HoCoGe (Pnma) by r2SCAN meta-GGA (remark: 4f moments left out) => maximum magnetic moment on an individual atom 1.27 μB, μ_0M_s 0.00 T, absolute DOS spin polarization at E<sub>F</sub> 0.00 %, energetic preference for ferromagnetism over the lowest-lying alternative ordering -65 meV per magnetic atom; vs measured: saturation moment per atom 2.833 μB (polycrystal, 5 K, SQUID magnetization at 5 T)
RuTaO<sub>4</sub> (I4<sub>1</sub>md, #109) by Meep, on r²SCAN => dense-line contrast of the mask 99.8 %, mask-induced best-focus difference between two pitches 9.5 nm
CuNiMnO<sub>4</sub> (P4<sub>3</sub>22, #95), temperature: 300, grain: 20 by HSE06 hybrid DFT => HSE06-BTE ratio of four-phonon to total scattering for heat-conducting modes at room temperature 2.9 %, Λ at κ<sub>cum</sub>/κ<sub>L</sub> = 0.5 (HSE06 phonon BTE, 300 K) 15.5 nm
Sr<sub>3</sub>GaSbO<sub>7</sub> (I4mm, #107) by HSE06 with spin-orbit coupling => valley splitting energy at the top of the valence band with the HSE06 hybrid functional 0.000 meV
SrPd (Pm-3m, #221) by r²SCAN+rVV10 => calculated VBM–CBM gap 0.00 eV
YRh3 (P63/mmc), (11-20) surface by r2SCAN meta-GGA => workfunction 3.89 eV
In5As3S3 (Cm) by r2SCAN meta-GGA => E<sub>f</sub> -0.53 eV/atom
SrLu<sub>2</sub>Se<sub>4</sub> (Pnma, #62) by HSE06 hybrid DFT => calculated VBM–CBM gap 2.19 eV
Ag<sub>3</sub>Pb<sub>2</sub>Cl<sub>7</sub>(111) slab (Cmc2<sub>1</sub>, #36) by r²SCAN+rVV10 => specific surface energy 0.34 J/m²
Cs2OsO5 (Fmm2), (111) surface by r2SCAN meta-GGA => specific surface energy 0.11 J/m²
Sc<sub>6</sub>AsS<sub>5</sub> (C2/m, #12) by r2SCAN meta-GGA => electrical resistivity of a square nanowire 8 nm wide at room temperature (r2SCAN, with any SOC correction) 44.5 μΩ cm, electron transport relaxation time τ<sub>tr</sub> at room temperature (Drude model, r2SCAN, incl. any SOC correction) 5.7 fs, electrical resistivity due to phonon scattering at 77 K in the Ziman approximation, using r2SCAN with any correction for spin-orbit interaction 4.30 μΩ cm, plasma frequency (r2SCAN, with any SOC correction) 5.30 eV, temperature coefficient of the phonon-limited resistivity at room temperature 0.369 % per K, resistivity anisotropy ρ<sub>max</sub>/ρ<sub>min</sub> (r2SCAN, with any spin-orbit correction) 1.06
Sr<sub>2</sub>YAg<sub>5</sub>Se<sub>6</sub> (C2/m, #12) by r2SCAN meta-GGA => volume per atom 24.7 Å³ per atom